r2SCAN+U predicts that monoclinic Ca3CoO12Tc4 (Pm, #6) has a calculated energy band gap of 1.23 eV.

DFT (PBE) gives trigonal Hf2S6Zr (P-31m, #162) a calculated energy band gap of 1.20 eV.

r2SCAN+rVV10 predicts that monoclinic AgBrI8 (C2, #5) has a calculated energy band gap of 1.07 eV.

HSEsol predicts that tetragonal BrISr (P4/nmm, #129) has a calculated energy band gap of 4.66 eV. When BrISr (Pnma) is measured, the optical gap is 5.7 eV (78 K).